Simulation summary

According to EAM (force field), Fe2PtPd2Ni3 (Pmm2) has a cell volume per atom of 12 A^3/atom. Experiment gives CuCl (P63mc) a volume of 21.25 Å³/atom (diffraction). At the PET-OMat-S+D3(BJ) (machine-learned potential) level, wurtzite CuCl (P63mc) shows a cell volume per atom of 19 A^3/atom.